Compound  Symmetry  System  Functional  Remark  Result  lab value
Hg2CdSTe2  I-4m2  on the lattice of Hg2ZnSTe2  HSE  -  theoretical minimum vertical band gap 0.665 eV  -
Ag2VPO6  C2/m  +2% biaxial strain in the (100) plane, other dimensions held  HSE  -  theoretical band-gap energy 3.40 eV  -
Pb3MgS4  P4/mmm  +2% biaxial strain in the (001) plane  HSE  -  mean atomic volume 25.6 Å³/atom  -
C₁₀H₆S₂  No. 2  -  r2SCAN+D3(BJ)  -  average electron effective mass 1.47 m_0  -
Pt₂CuPbO₆  No. 65  in the unit cell of PbPdPt₂O₆  HSE  -  total magnetic moment per atom 0.10 μB per atom  -
perovskite ZnKF₃  -  (110) in-plane biaxial strain of +2.4%, no out-of-plane cell relaxation  GGA-PBEsol  -  mean nearest-neighbor separation 2.222 Å; shortest K–neighbor distance in the first coordination shell 2.870 Å; maximum distance from K to its first-shell neighbors 2.938 Å  -
MoW₅Nb  No. 42  (001) in-plane biaxial strain of +0.75%  GGA-PBEsol  -  DOS within ~0.2 eV of EF 0.428 states/eV per atom; strain-induced change in total energy 2.743 meV per atom; mean in-plane stress (negative in compression) 3.648 GPa  -
SiSeS  No. 127  -  r²SCAN  -  DOS within ~0.4 eV of EF 0.164 states/eV per atom  -
Cr₂CdGeO₆  No. 146  -  GGA-PBEsol  -  mean atomic volume 10.3 Å³/atom  -
Si9C7  P3m1  on the lattice of Ge9C7  TM  doubtful: a control may not isolate what it is meant to, or may not be quite as described  DOS within ~0.4 eV of EF 0.174 states/eV per atom  -
RuTi₄  No. 166  -  PBEsol+SOC  -  theoretical band-gap energy 0.00 eV  -
Ga₂Hg₃CdAg₂S₈  No. 1  P = 8 GPa  r²SCAN  -  mean atomic volume 20.7 Å³/atom  -
PuCo3  R-3m  +1% biaxial strain in the (0001) plane  GGA-PBEsol  doubtful  total magnetic moment per atom 0.41 μB per atom  -
CrSrF₆  No. 166  -  GGA-PBEsol  -  mean atomic volume 12.4 Å³/atom  volume 12.52 Å³/atom (diffraction)
CuLa  No. 194  -  optPBE-vdW  -  mean atomic volume 26.5 Å³/atom  -
Fe₄ULiP₄  No. 65  -  optB88-vdW  doubtful: it includes the strain energy of another functional's geometry  formation enthalpy -0.70 eV per atom  -